Simulation summary

With MS2, we obtain for hexagonal SiGe (P63/mmc, hexagonal) (remark: doubtful: it includes the strain energy of another functional's geometry) an enthalpy of formation of 0.46 eV per atom.
Calculations on trigonal Tl2CuInCl6 (P-3m1, trigonal) with HSE yield a theoretical smallest direct gap of 2.916 eV.
With HSE, we obtain for triclinic Sn4Si4Te9S3 (P1, triclinic) a theoretical smallest direct gap of 1.603 eV.
Calculations on orthorhombic YMnNi (Pnma, orthorhombic) with GGA-PBE yield an enthalpy of formation of -0.17 eV per atom.
Calculations on monoclinic Hf5ZrN6 (P2/m, monoclinic) with vdW-DF-cx yield a density of states N(E) averaged over approximately EF ± 0.4 eV of 0.282 states/eV per atom.
Calculations on orthorhombic GeSi3O8 (Pmmm, orthorhombic) (+0.8% biaxial strain in the (001) plane) with vdW-DF-cx yield a conduction-band effective mass of 0.40 mₑ.
Calculations on InGaAlP3 (P3m1) with GFN1-xTB (tight binding) yield a C44 of 28.58 GPa, a Poisson's ratio νH in the Hill approximation of 0.303, a theoretical Vickers hardness (Hv, empirical model) of 4.889 GPa, a vL (polycrystal) of 5.602 km/s, a shear sound speed (polycrystalline) of 2.980 km/s and a θD from the mean sound velocity of 348.0 K.
Calculations on a nanosheet of AgGaSSe with GGA-PBE yield a mean distance to the closest neighbouring atom of 2.469 Å, a thickness excluding van der Waals radii of 4.803 Å, a cell parameter a of 3.804 Å and an Ag-site bond length averaged over the 4 nearest neighbours of 2.525 Å.
With LDA, we obtain for Cd2Zn2S3Se (P3m1) a theoretical electronic band gap of 0.54 eV.
Calculations on ZrO2 (P42/nmc) (+3.6% biaxial strain in the (001) plane) with PET-OMAD-S (machine-learned potential) yield a total energy per atom referenced to zero strain of 45.59 meV per atom and a mean in-plane stress σ∥ (positive = tensile) of 17.34 GPa.
Calculations on CaF2-type NiSi2 (at 4 GPa) with GGA-PBEsol (remark: without LO-TO splitting) yield a highest-frequency Γ mode without LO–TO splitting of 346 cm⁻¹.
Calculations on cubic BaSrHfSnO6 (F-43m, cubic) with PET-OMat-S (machine-learned potential) yield a V/N of 14.4 Å3/atom.
With RPBE, we obtain for rhombohedral IrCo3Si4 (R3, rhombohedral) (remark: doubtful: it includes the strain energy of another functional's geometry) an enthalpy of formation of -0.50 eV per atom.
With SevenNet-l3i5+D3(BJ) (machine-learned potential), we obtain for orthorhombic In2NP (Pmc21, orthorhombic) (-2% uniaxial strain along [100]) a lowest q = 0 optical phonon frequency ν_opt (minus sign if imaginary) of 58.40 cm⁻¹.
Calculations on hexagonal Na6PBi (P-6m2, hexagonal) with PET-MAD-S 1.6 (machine-learned potential) yield a lowest q = 0 optical phonon frequency ν_opt (minus sign if imaginary) of 53.53 cm⁻¹.
With SevenNet-0 (machine-learned potential), we obtain for HgRuP2 (R3m) (remark: without LO-TO splitting) a highest-frequency Γ mode without LO–TO splitting of 384 cm⁻¹.
With GGA-PBE, we obtain for orthorhombic YNiSi3 (Cmmm, orthorhombic) (remark: doubtful: it includes the strain energy of another functional's geometry) an enthalpy of formation of -0.69 eV per atom.
Calculations on V6BiN2 (P312) with LDA yield a V/N of 13.1 Å3/atom.
Calculations on orthorhombic NbMo (Cmm2, orthorhombic) with LAK yield a density of states N(E) averaged over approximately EF ± 0.2 eV of 0.663 states/eV per atom.
With GGA-PBEsol, we obtain for B1 HoAs (remark: not the ground state) a density ρ of 8.488 g cm⁻³, a mean distance to the closest neighbouring atom of 2.863 Å, a cell parameter a of 5.725 Å and an As-site bond length averaged over the 6 nearest neighbours of 2.863 Å. In experiments on it, a = 5.769 Å (NaCl type).
With GGA-PBEsol, we obtain for monoclinic GeSi7 (Pm, monoclinic) (remark: without LO-TO splitting) a highest-frequency Γ mode without LO–TO splitting of 498 cm⁻¹.
With WC, we obtain for cubic LiPtInGa (F-43m, cubic) a density of states N(E) averaged over approximately EF ± 0.2 eV of 0.229 states/eV per atom and an average band velocity magnitude at EF of 10.87 10⁵ m/s.
With GGA-PBE, we obtain for orthorhombic Au2ClBr (Amm2, orthorhombic) (remark: doubtful: it relaxed to a cell whose proportions differ from the given one's by over 8%) a V/N of 23.9 Å3/atom.
With GGA-PBE, we obtain for L10 PdFe (spins ferromagnetic) a theoretical electronic band gap of 0.00 eV.
Calculations on a nanosheet of MgCuCl4 with PBE+D3 yield a theoretical electronic band gap of 0.92 eV.
Calculations on monoclinic Al4Se3S (Cm, monoclinic) with LDA yield a V/N of 23.2 Å3/atom.
Calculations on Ta4GaTe4Se4 (F-43m) with GGA-PBEsol yield a V/N of 24.5 Å3/atom. In the lab, Ta4GaTe4Se4 (F-43m) shows a volume of 24.51 Å³/atom (295 K, diffraction).
Calculations on ZrGeO4 (Cmmm) (at 6 GPa) with GGA-PBEsol yield an εs of 22.6.
With LDA, we obtain for monoclinic SiGe2N4 (P21/m, monoclinic) a V/N of 11.3 Å3/atom.
Calculations on orthorhombic InGaSe2 (I222, orthorhombic) with GGA-PBEsol yield a d_max from Ga to its first coordination shell of 3.375 Å.
With rev-vdW-DF2, we obtain for tetragonal MgSnGe2O4 (I4mm, tetragonal) (at 0.5 GPa) a relative volume change of -1.018 %.
With GGA-PBE, we obtain for rhombohedral B2AsSb (R3m, rhombohedral) a V/N of 16.2 Å3/atom.